First-principles data

vdW-DF2 predicts that NaGaO2 (R3m, rhombohedral) has a calculated direct band gap of 2.455 eV.
LDA gives CaMg2Bi2 (P-3m1) (at 2 GPa) a calculated direct band gap of 0.608 eV.
r2SCAN predicts that ordered Sb2Se2Te0.5S0.5 (P2/m, monoclinic) has a calculated direct band gap of 0.272 eV.
PBEsol gives Zn2SnSiSbAs3 (P1) a calculated direct band gap of 0.276 eV.
HSE06 predicts that Cd2ZnSe3 (Cmc21, orthorhombic) has a calculated direct band gap of 1.750 eV. When Cd2ZnSe3 (alloy, P63mc) is measured, the band gap is 1.99 eV (295 K, photoluminescence).
HSE06 gives Ba2AuAs (R-3m) a calculated direct band gap of 1.111 eV.
r2SCAN predicts that Lu2CN2O2 (P63/mmc) has a calculated direct band gap of 4.281 eV.
LDA gives BaSrSbF (P4/nmm, tetragonal) a calculated direct band gap of 0.970 eV.
HSE06@PBE gives K2S (Fm-3m, cubic) a calculated direct band gap of 3.563 eV.
r2SCAN+D3(BJ)+SOC gives Hg2ZnSeTe2 (Imm2, orthorhombic) (remark: doubtful: the gap is so narrow that the bands may be crossed or inverted) a calculated direct band gap of 0.058 eV.
HSE06+D3(BJ) gives VF5 (Cc, monoclinic) a calculated direct band gap of 5.311 eV.
HSE06 gives stannite Cu2CdSnSe4 (I-42m, tetragonal) a calculated direct band gap of 0.722 eV. Experiment gives it a band gap of 0.94 eV (stannite, direct).
PBEsol predicts that GaPO4 (I-4) (+0.5% uniaxial strain along [110]) has a calculated direct band gap of 5.099 eV. When unstrained GaPO4 (P3121) is measured, the band gap is 7.1 eV.
BLYP gives MgIn2GeO6 (R-3) a calculated direct band gap of 2.146 eV.
GLLB-SC predicts that ordered CdS0.75Se0.25 (Pmm2, orthorhombic) has a calculated direct band gap of 1.936 eV.
r2SCAN predicts that Mg3ZnTe4 (R-3m) (remark: doubtful: the gap is so narrow that the bands may be crossed or inverted) has a calculated direct band gap of 0.541 eV.
r2SCAN+D3(BJ)-ATM predicts that MgSc2ZrO6 (R3) has a calculated direct band gap of 4.966 eV.
GW (G0W0@r2SCAN) predicts that K2HfCl2I4 (C2/m) (+2.4% uniaxial strain along [001]) has a calculated direct band gap of 4.400 eV.
HSE06 gives ordered Si0.5Ge0.375Sn0.125 (Cm, monoclinic) (-3% biaxial strain in the (001) plane, other dimensions held) (remark: doubtful) a calculated direct band gap of 0.750 eV.
PBEsol predicts that Au3TaSe2Te2 (Cmm2, orthorhombic) has a calculated direct band gap of 1.098 eV.
r2SCANh predicts that ordered Mg0.5Hg0.5GeAs2 (I-4, tetragonal) (-2.4% uniaxial strain along [001]) has a calculated direct band gap of 0.773 eV, an energy relative to the unstrained structure of 2.136 meV per atom and a longitudinal stress in uniaxial tension (+) or compression (−) of -1.116 GPa.
evGW@r2SCAN gives ordered In0.5Al0.5BN2 (Pm, monoclinic) a calculated direct band gap of 3.915 eV.
MN12-SX predicts that Ag6P2O6SeS (R3, rhombohedral) has a calculated direct band gap of 2.123 eV.
r2SCAN+rVV10 predicts that K2TiBr4Cl2 (I4/mmm, tetragonal) has a calculated direct band gap of 1.685 eV.